Simulation summary

A15 Nb3Ir by r2SCAN meta-GGA => average volume per atom 17.1 Å³/atom [experiment: volume = 16.92 Å³/atom (diffraction)]
Ba2ZnO3 (space group Immm) by r2SCAN meta-GGA => average volume per atom 17.0 Å³/atom [experiment: Ba2ZnO3 (C2/c): volume = 17.36 Å³/atom (diffraction)]
InGaTe3 (space group Cmc2_1) by r²SCAN+D3(BJ)+SOC => average volume per atom 32.3 Å³/atom
PoAlGaTe4 (space group I-4) by DFT (PBEsol) => average volume per atom 31.0 Å³/atom
CuAl2AsSe2 (space group I-4m2) by DFT-LDA => average volume per atom 21.5 Å³/atom
SnGe2SiO8 (space group C2/m) by PET-OMat-S (machine-learned potential) => average volume per atom 10.0 Å³/atom
Pb3ZnSTe3 (space group R3m) by DFT-LDA => average volume per atom 27.5 Å³/atom
Cu7In (space group Fm-3m) by mBEEF => average volume per atom 12.6 Å³/atom
geikielite (MgTiO3) (space group R-3), (11-20) plane strained biaxially by +1% by PET-OMat-S+D3(BJ) (machine-learned potential) => average volume per atom 10.4 Å³/atom [experiment: unstrained MgTiO3 (R-3): volume = 10.25 Å³/atom (diffraction)]
Ba2LaNbO6 (space group C2/m), uniaxial strain ∥ [010]: -1% by DFT (PBEsol) => average volume per atom 15.7 Å³/atom [experiment: unstrained Ba2LaNbO6 (C2/m): volume = 15.61 Å³/atom (300 K, diffraction)]
wurtzite BeSe (space group P6_3mc), (11-20) plane strained biaxially by +1.5% by GFN1-xTB (tight binding) => average volume per atom 17.5 Å³/atom
Ga2NAs (space group P3m1), (0001) plane strained biaxially by +1% by HSE06 hybrid DFT => average volume per atom 17.0 Å³/atom
TiAgAl2 (space group P4/mmm) by OFR2 => average volume per atom 15.9 Å³/atom
V5Pd (space group Cmmm) by r2SCAN meta-GGA => average volume per atom 13.4 Å³/atom
Pt2PdCu3 (space group P4/mmm) by MACE-MPA-0 (machine-learned potential) => average volume per atom 13.8 Å³/atom
MgZnO2 (space group P-6m2), under 4 GPa by SevenNet-l3i5+D3(BJ) (machine-learned potential) => average volume per atom 11.0 Å³/atom
SrAgCuGe2 (space group I-4m2) by DFT (PBEsol) => average volume per atom 19.5 Å³/atom
SnGe (space group P-3m1), under 1 GPa by WC => average volume per atom 28.1 Å³/atom
CuZn5 (space group R32) by r²SCAN+rVV10 => average volume per atom 13.2 Å³/atom
YGaOSe2 (space group P4/nmm) by r2SCAN meta-GGA => average volume per atom 19.5 Å³/atom
CaIn2PbBr6 (space group R3), uniaxial strain ∥ [0001]: -1.5% by r²SCAN+SOC => average volume per atom 36.7 Å³/atom
InAl3As4 (space group Pmm2) by DFT-LDA => average volume per atom 23.6 Å³/atom
NbCrCo (space group Imma), under 12 GPa by DFT (PBEsol) => average volume per atom 12.3 Å³/atom
CoP (space group I4_1md) by r2SCAN meta-GGA => average volume per atom 11.7 Å³/atom [experiment: CoP (Pnma): volume = 11.66 Å³/atom (diffraction)]
MgHg3SeTe3 (space group R3m), (0001) plane strained biaxially by +1.6% by r2SCAN meta-GGA => average volume per atom 34.2 Å³/atom
FeRuB2 (space group Imm2) by MACE-MPA-0 (machine-learned potential) => average volume per atom 9.6 Å³/atom
Fe3GaSi2 (space group P6/mmm), (0001) plane strained biaxially by +0.8% by HSE06 hybrid DFT => average volume per atom 14.3 Å³/atom
TiCrNiAl (space group F-43m), uniaxial strain ∥ [001]: +2.4% by r2SCAN meta-GGA => average volume per atom 14.1 Å³/atom
Zr3Ni2Ga (space group P4/mmm) by r2SCAN meta-GGA => average volume per atom 17.1 Å³/atom
Ti2PdAu (space group Fm-3m) by DFT (PBEsol) => average volume per atom 16.0 Å³/atom
Ba2SSe (space group P4/mmm) by DFT (PBEsol) => average volume per atom 33.5 Å³/atom
CdHgSe2 (space group Cm) by DFT-LDA => average volume per atom 27.8 Å³/atom